Calculated properties

At the SevenNet-l3i5 (machine-learned potential) level, tetragonal TaCo2B2 in I4/mmm shows an energy of formation of -0.60 eV per atom.
According to PBEsol, monoclinic FeCoSn3Si in C2 has an energy of formation of -0.05 eV per atom.
At the r2SCAN level, monoclinic Fr2NbSeI3Cl2 in Cm shows an energy of formation of -1.48 eV per atom.
According to PBEsol, triclinic Y5ScWO12 in P1 has an energy of formation of -3.41 eV per atom.
At the PBEsol level, SrFe2PAs in I4mm shows an energy of formation of -0.76 eV per atom.
According to SevenNet-l3i5 (machine-learned potential), ThCr2Si2-type BaRu2As2 in I4/mmm has an energy of formation of -0.71 eV per atom.
According to PBEsol, La2Cr2O3Te2 in I4/mmm (remark: not the ground state) has an energy of formation of -1.90 eV per atom.
According to r2SCAN, orthorhombic RbSr2TaO5 in Immm has an energy of formation of -3.02 eV per atom.
At the PET-OMAD-S (machine-learned potential) level, BaLa3Pd in Pm-3m shows an energy of formation of -0.09 eV per atom.
At the PET-OMat-S (machine-learned potential) level, tetragonal BaCaSn in P4/nmm shows an energy of formation of -0.67 eV per atom.
According to SevenNet-l3i5 (machine-learned potential), Cu3Si2 in R-3m has an energy of formation of 0.07 eV per atom.
At the PBEsol level, Au3Pd in P63/mmc shows an energy of formation of -0.07 eV per atom. When Au3Pd (alloy, Fm-3m) is measured, the formation enthalpy is -32 kJ/mol, or -0.082 eV/atom (298 K, direct reaction calorimetry).
At the PET-MAD-S 1.6 (machine-learned potential) level, Fr5HBr4 in I4/m shows an energy of formation of -1.57 eV per atom.
According to LAK, cubic Ba2ScFeO6 in Fm-3m (remark: not the ground state) has an energy of formation of -2.76 eV per atom.
According to PBEsol, Ta2W3C5 in Amm2 has an energy of formation of -0.24 eV per atom.
At the PET-OMAD-S (machine-learned potential) level, Be2SnSiP4 in I-4 shows an energy of formation of -0.30 eV per atom.
At the PBEsol level, tetragonal Cs2AgI in P4/mmm shows an energy of formation of -0.75 eV per atom.
According to r2SCAN-L, MoCu2 in Fd-3m has an energy of formation of 0.21 eV per atom.
According to HSE06, tetragonal Li2Mg2SbBi in P4mm has an energy of formation of -0.53 eV per atom.
According to rMS-RPBEl, tetragonal Ni6Ga4AlTl in I4/mmm (remark: doubtful: it includes the strain energy of another functional's geometry) has an energy of formation of -0.30 eV per atom.
According to PET-MAD-S 1.6 (machine-learned potential), trigonal Be4CdZn3Te8 in P3m1 has an energy of formation of -0.48 eV per atom.
At the r2SCAN level, V2BC in Amm2 shows an energy of formation of -0.62 eV per atom.
At the HSE06 level, TiPd5Si4 in P4/mmm shows an energy of formation of -0.45 eV per atom.
According to HSE06, cubic Cd3Te2Cl2 in I213 has an energy of formation of -0.76 eV per atom.
According to PBEsol, tetragonal copper gallium diselenide in P42/m has an energy of formation of -0.29 eV per atom. In the lab, CuGaSe2 (I-42d) shows a formation enthalpy of -316.6 kJ/mol.
At the r2SCAN level, rhombohedral copper aluminum ditelluride in R-3m shows an energy of formation of -0.18 eV per atom.
At the LDA level, tetragonal Ga7As5Sb2 in I-4m2 (remark: doubtful: it includes the strain energy of another functional's geometry) shows an energy of formation of -0.25 eV per atom.
According to HSE06, tetragonal RhCo2Sn in P4/mmm has an energy of formation of -0.33 eV per atom.
According to rSCAN, orthorhombic Mg3SrO4 in Cmmm (remark: doubtful: it includes the strain energy of another functional's geometry) has an energy of formation of -2.80 eV per atom.
At the HSE06 level, rhombohedral Ga5N3Sb2 in R3m shows an energy of formation of -0.16 eV per atom.
According to r2SCAN, trigonal Y3PdZn2 in P-3m1 has an energy of formation of -0.57 eV per atom.
At the r2SCAN level, tetragonal ZnLa2 in P4/mmm shows an energy of formation of -0.22 eV per atom.